DFT results

PBEsol gives the Pd-Cu-Sn compound Pd2Cu7Sn3 in Imm2 a volume of 14.2 Å³ per atom. PBEsol predicts that InGaB2N4 in P3m1 has an electron band mass of 0.29 m_e. PET-OMat-S (machine-learned potential) predicts that CrTa2CN2 in I4/mmm has a VRH shear modulus G of 86.62 GPa, an E_Hill of 232.8 GPa, an elastic stiffness c11 of 420.9 GPa, an elastic stiffness c12 of 218.3 GPa, an elastic stiffness c13 of 192.8 GPa and an elastic stiffness c33 of 267.8 GPa. PBEsol gives Nb4Ge4BiSb3 in I4mm a DOS near EF (about ±0.4 eV) of 0.285 states/eV per atom. PBEsol predicts that the Sc-Rh-Pd compound Sc5RhPd4 in P4/mmm (-2% (100) biaxial strain) has a DOS near EF (about ±0.2 eV) of 0.636 states/eV per atom and an avg. in-plane stress (+ = tension) of -2.996 GPa. GLLB-SC predicts that Ag3PS4 in Pmn2_1 (-2.4% uniaxial strain parallel to [010]) has a directionally averaged hole effective mass (harmonic mean) of 0.860 m_e. optPBE-vdW predicts that Nb2W5 in R-3m has a theoretical band gap Eg of 0.00 eV. PBEsol predicts that the gold copper iron oxide AuCuFe2O4 in P-6m2 (with the lattice vectors of AgCuFe2O4) has a DOS near EF (about ±0.2 eV) of 0.856 states/eV per atom, a spin polarization ratio near the Fermi energy of -90.61 % and a maximum local spin moment of 1.013 Bohr magnetons. LDA predicts that SnH2F2 in C2/c (external pressure of 4 GPa) has a theoretical Eg^dir of 4.901 eV. PBEsol predicts that anti-ThCr2Si2-type La2BiO2 has an a of 4.031 Å, a length of lattice vector c of 14.05 Å, a density ρ of 7.549 g cm⁻³ and a mean distance to the closest neighbouring atom of 2.613 Å. Experiment gives it a = 4.084 Å (powder). rev-vdW-DF2 predicts that ScPS4 in P-1 (-0.75% (001) biaxial strain) has an electron band mass of 0.91 m_e. HSE06 predicts that the yttrium silver selenide Y5AgSe8 in I-4 has a theoretical Eg^dir of 2.608 eV and a median of the energy distribution of optical transitions of 5.272 eV. rSCAN gives the rhenium gallium carbide Re2GaC in P6_3/mmc (remark: doubtful: it includes the strain energy of another functional's geometry) a formation energy from the elements of 0.29 eV/atom. optPBE-vdW predicts that ZnInAsTe in R3m has a formation energy from the elements of -0.34 eV/atom. HSE06 predicts that the Ag-Al compound Ag7Al in I4/mmm has a DOS near EF (about ±0.2 eV) of 0.204 states/eV per atom. HSE12 gives the barium lead molybdenum oxide Ba2PbMoO6 in I4/m a theoretical Eg^dir of 2.668 eV.